{"compound": "Sn3GeSi6", "space_group": "R3m", "system": "+1.12% shear strain between [0001] and [11-20]", "method": "DFT (PBEsol)", "calculated band gap [eV]": 0.00}
{"compound": "Ruddlesden-Popper Ba2ZrO4", "space_group": "I4/mmm, no. 139", "method": "evGW@r²SCAN", "calculated band gap [eV]": 5.21}
{"compound": "AlB2-type VB2", "space_group": "P6/mmm, no. 191", "system": "+1.5% shear strain between [0001] and [1-100]", "method": "r2SCAN meta-GGA", "calculated band gap [eV]": 0.00, "expt.": "unstrained VB2 (P6/mmm): band gap = 0 eV (a metal, no gap)"}
{"compound": "potassium silver carbide (KAgC2)", "space_group": "P4/mmm, no. 123", "method": "HSE06 hybrid DFT", "calculated band gap [eV]": 3.32}
{"compound": "CoPS", "space_group": "Pmn21, no. 31", "system": "-2% uniaxial strain along [100]", "method": "optB88-vdW", "calculated band gap [eV]": 0.00, "expt.": "unstrained CoPS (pyrite-type derivative, tetragonal): band gap = 0.4 eV (298 K)"}
{"compound": "V2AlC MAX phase", "space_group": "P63/mmc", "method": "r2SCAN meta-GGA", "calculated band gap [eV]": 0.00, "expt.": "band gap = 0 eV (MAX phase, a metal, no gap)"}
{"compound": "niobium gold carbide (Nb2AuC)", "space_group": "R3m, no. 160", "method": "HSE12s", "calculated band gap [eV]": 0.00}
{"compound": "Ga3PAsSb", "space_group": "P3m1, no. 156", "method": "DFT-LDA", "calculated band gap [eV]": 0.00}
{"compound": "yttrium ruthenium phosphide (Y2RuP)", "space_group": "Amm2, no. 38", "method": "HSEsol", "calculated band gap [eV]": 0.00}
{"compound": "Mg5CdS2Se2Te2", "space_group": "P1, no. 1", "system": "on the lattice of Mg5ZnS2Se2Te2", "method": "r²SCANh", "calculated band gap [eV]": 2.91}
{"compound": "Ge2Sb2O", "space_group": "Cmc21", "method": "DFT-LDA", "remark": "doubtful: it relaxed to a cell whose proportions differ from the given one's by over 8%", "calculated band gap [eV]": 0.00}
{"compound": "cesium gold selenide (CsAu3Se2)", "space_group": "P-3m1, no. 164", "system": "on the lattice of CsAu3Te2", "method": "DFT (PBEsol)", "remark": "doubtful: it relaxed to a cell whose proportions differ from the given one's by over 8%", "calculated band gap [eV]": 2.16}
{"compound": "ordered Hf0.5Zr0.5GeO4", "space_group": "I-4m2, no. 119", "system": "+3% biaxial strain in the (100) plane", "method": "MGGAC", "calculated band gap [eV]": 5.05}
{"compound": "In5P4As", "space_group": "I-4m2", "method": "DFT (PBEsol)", "calculated band gap [eV]": 0.34}
{"compound": "sodium strontium phosphide (NaSrP)", "space_group": "P-62m, no. 189", "system": "on the lattice of NaBaP", "method": "HSE06@PBE", "calculated band gap [eV]": 1.72}
{"compound": "potassium sodium gold phosphide (KNa2Au3P2)", "space_group": "R-3m, no. 166", "system": "+4.5% shear strain between [1-100] and [0001]", "method": "r2SCAN meta-GGA", "calculated band gap [eV]": 0.54}
{"compound": "ordered Rb0.5Na0.5MgAs", "space_group": "P4mm, no. 99", "method": "PBE0", "calculated band gap [eV]": 2.07}
{"compound": "intermetallic Pd5Ag3", "space_group": "Cmmm, no. 65", "system": "+0.8% uniaxial strain along [010]", "method": "AM05", "calculated band gap [eV]": 0.00}
{"compound": "scandium yttrium gallium nitride (Sc2YGaN4)", "space_group": "C2/m, no. 12", "system": "on the lattice of Sc2InGaN4", "method": "r²SCAN+SOC", "calculated band gap [eV]": 0.93}
{"compound": "InGaAt6", "space_group": "C2", "method": "RS-DDH+SOC", "calculated band gap [eV]": 0.85}
{"compound": "PbAt2", "space_group": "P63mc", "system": "+2.4% uniaxial strain along [11-20], other dimensions held", "method": "CAM-B3LYP", "calculated band gap [eV]": 4.59}
{"compound": "intermetallic FeIr4", "space_group": "R-3m, no. 166", "method": "DFT-LDA", "calculated band gap [eV]": 0.00}
{"compound": "BiScSeTe2", "space_group": "R-3m, no. 166", "method": "HISS+SOC", "remark": "doubtful: the gap is so narrow that the bands may be crossed or inverted", "calculated band gap [eV]": 0.04}
{"compound": "MgZn2In2Se6", "space_group": "P1", "system": "-2% biaxial strain in the (100) plane", "method": "revPBE0", "calculated band gap [eV]": 2.64}
{"compound": "Ca2PF", "space_group": "Pmmn, no. 59", "method": "DD-PBE0", "calculated band gap [eV]": 2.20}
{"compound": "wurtzite CdTe", "space_group": "P63mc, no. 186", "method": "HISS", "calculated band gap [eV]": 1.95, "expt.": "CdTe (P63mc): band gap = 1.47 eV (film, UV-Vis absorption)"}
{"compound": "wurtzite InSb", "system": "+1.8% shear strain between [1-100] and [0001]", "method": "r2SCAN meta-GGA", "remark": "doubtful: the gap is so narrow that the bands may be crossed or inverted", "calculated band gap [eV]": 0.06, "expt.": "unstrained InSb (sphalerite, F-43m): band gap = 0.17 eV (300 K, direct)"}
{"compound": "ordered CsSnCl2.5I0.5", "space_group": "Amm2, no. 38", "method": "WC", "calculated band gap [eV]": 1.31}
{"compound": "intermetallic SrAu3", "space_group": "R-3m, no. 166", "system": "on the lattice of SrZn3", "method": "r2SCAN meta-GGA", "calculated band gap [eV]": 0.00}
{"compound": "chalcopyrite CuGaS2", "space_group": "I-42d", "system": "+0.75% biaxial strain in the (001) plane", "method": "evGW0@PBEsol", "calculated band gap [eV]": 1.85, "expt.": "unstrained CuGaS2 (chalcopyrite, I-42d): band gap = 2.38 eV (298 K)"}
{"compound": "calcium silver rhodium hydride (CaAgRhH6)", "space_group": "F-43m, no. 216", "system": "-1.5% uniaxial strain along [001]", "method": "GLLB-SC", "calculated band gap [eV]": 4.00}
{"compound": "H2HgF4", "space_group": "C2/m, no. 12", "system": "at 1.5 GPa", "method": "PBE0", "calculated band gap [eV]": 5.06}